CaGeO3 perovskite in Pnma / r2SCAN (remark: without LO-TO splitting) / highest Γ-point phonon frequency 794 1/cm
mohite (Cu2SnS3), uniaxial strain ε = +1% along [001] / HISS / V/N 20 Å³/atom [experiment: unstrained Cu2SnS3 (Cc): volume = 20.11 Å³/atom (diffraction)]
MgScPtRh in F-43m / r2SCAN / D_calc 9.528 g/cm3 / nearest-neighbor distance averaged over all atoms 2.750 Å / length of lattice vector a 6.350 Å / Rh-site bond length averaged over the 8 nearest neighbours 2.750 Å
delafossite YCuO2 in R-3m, -1% biaxial strain in the (11-20) plane / r2SCAN (remark: without LO-TO splitting) / highest Γ-point phonon frequency 696 1/cm
AgH2N in P-421m / r²SCAN+rVV10 (remark: doubtful: it includes the strain energy of another functional's geometry) / formation energy 0.2 eV/atom
Cs2NaAsBrCl5 in I4mm / PBEsol / arithmetic mean of the Voigt and Reuss shear moduli 11.90 GPa / Hill Young's modulus EH 30.20 GPa / highest Γ-point phonon frequency of the simulation cell 266.8 1/cm / enthalpy of mixing ΔH_mix from the Fm-3m end members Cs2NaAsBr6 and Cs2NaAsCl6 2.778 meV atom⁻¹ / ν_VRH 0.269 / polycrystalline P-wave velocity 3.261 km/s
RbAu2PTe4 in I222 / r2SCAN / calculated Eg (direct) 0.633 eV
Cu2CdSiSSe3 in Cm / PET-OMat-S (machine-learned potential) / formation energy -0.4 eV/atom
FrOsF6 in R-3m / HSE06 / length of lattice vector a 8.273 Å / unit-cell edge length c 8.387 Å / D_calc 5.284 g/cm3 / nearest-neighbor distance averaged over all atoms 2.053 Å
LaScS2 in R-3m / SevenNet-l3i5 (machine-learned potential) / bulk modulus B 97 GPa
marcasite-type FeSe2 in Pnnm, biaxial ε∥ = +3%, (010) plane / r2SCAN / calculated Eg (direct) 1.200 eV
W7Ag in C2/m / SevenNet-0 (machine-learned potential) / frequency of the lowest Γ-point optical mode (negative values denote imaginary frequencies) 54.23 1/cm
NaGeH3 in P21/m / r2SCAN / formation energy -0.1 eV/atom
ZrTiZn in P4/mmm / r²SCAN-L / V/N 18 Å³/atom
Sc3CPb in Pm-3m, on the lattice of Sc3BPb / r²SCAN+rVV10 / calculated E_gap 0.0 eV
In3Al2P3As2 in Imm2 / B3PW91 / calculated E_gap 1.9 eV
BaVAsO6 in P312 / r2SCAN / length of lattice vector a 4.983 Å / unit-cell edge length c 5.750 Å / D_calc 4.824 g/cm3 / nearest-neighbor distance averaged over all atoms 1.935 Å
RbTl3Si2Se6 in P1 / r2SCAN / D_calc 5.468 g/cm3 / nearest-neighbor distance averaged over all atoms 2.571 Å / length of lattice vector a 7.038 Å / cell length b 7.182 Å / unit-cell edge length c 8.841 Å / average nearest-neighbor distance around Tl (CN = 8) 3.532 Å
CaLu2SnO6 in R3 / r2SCAN / V/N 13 Å³/atom
PbGe3Si in Imm2, same cell size and shape as SnGe3Si / r2SCAN / nearest-neighbor distance averaged over all atoms 2.475 Å / Pb-site bond length averaged over the 4 nearest neighbours 2.640 Å
Ca2LaN2 in R-3m / r²SCAN+D3(BJ) / V/N 22 Å³/atom
HgZn4Se2Te3 in R3m, +2.4% uniaxial strain along [11-20], other dimensions held / HSE06 / calculated Eg (direct) 0.586 eV
Li2YScSeS3 in Pm / AM05 / formation energy -1.7 eV/atom
Ta2Pd3Ru3Si4 in I4/mmm / vdW-DF-cx / formation energy -0.4 eV/atom